Calculated properties

When ZnGeN2 (Pna21) is measured, the band gap is 3.2 eV (powder, diffuse reflectance at room temperature). According to DFT-HSE06, beta-NaFeO2-type zinc germanium nitride has a computed smallest valence-to-conduction band separation at the same k-point of 3.21 eV.

According to DFT-HSE06, Br$_6$CaCs$_2$Y (P-6m2) has a computed smallest valence-to-conduction band separation at the same k-point of 1.45 eV.

According to DFT-r2SCAN, La2CoRuO6 (P21/c) has a computed smallest valence-to-conduction band separation at the same k-point of 0.41 eV.

According to r2SCAN+rVV10, bismuth orthoborate (BiBO$_3$) (P6$_3$22) has a computed smallest valence-to-conduction band separation at the same k-point of 3.55 eV.

At the r2SCAN+rVV10 level, CsNbO$_5$Ti (Pnma) shows a computed smallest valence-to-conduction band separation at the same k-point of 3.49 eV.

At the DFT-HSE06 level, PbLuAgF6 (Imm2) shows a computed smallest valence-to-conduction band separation at the same k-point of 5.15 eV, a theoretical density of 7.28 g/cm^3 and an E$_{compound}$ − E$_{competing}$ phases of 19 meV atom⁻¹.

When TiO2 (anatase, I41/amd) is measured, the smallest direct gap is 3.98 eV (experiment quoted from earlier work). When TiO2 (orthorhombic) is measured, the density is 4170 kg/m³ (293 K). According to r2SCANh, titanium dioxide (TiO$_2$) (Pnma) has a computed smallest valence-to-conduction band separation at the same k-point of 4.70 eV, a theoretical density of 2.72 g/cm^3 and an E$_{compound}$ − E$_{competing}$ phases of 69 meV atom⁻¹.

At the DFT-HSE06 level, FO$_2$Sb (Pnma) shows a computed smallest valence-to-conduction band separation at the same k-point of 3.53 eV.

At the r2SCAN+rVV10 level, BeCrCl4 (P42/mcm) shows a computed smallest valence-to-conduction band separation at the same k-point of 2.29 eV.

At the HSEsol level, Cs$_2$I$_6$LuTl (Fm-3m) shows a computed smallest valence-to-conduction band separation at the same k-point of 3.77 eV and a theoretical density of 4.81 g/cm^3.

According to DFT-HSE06, Ba$_2$Li$_2$O$_6$Te (R-3m) has a computed smallest valence-to-conduction band separation at the same k-point of 4.75 eV and a theoretical density of 5.71 g/cm^3.

At the DFT-HSE06 level, RbSmSe2 (R-3m) (remark: 4f levels left out) shows a computed smallest valence-to-conduction band separation at the same k-point of 3.32 eV.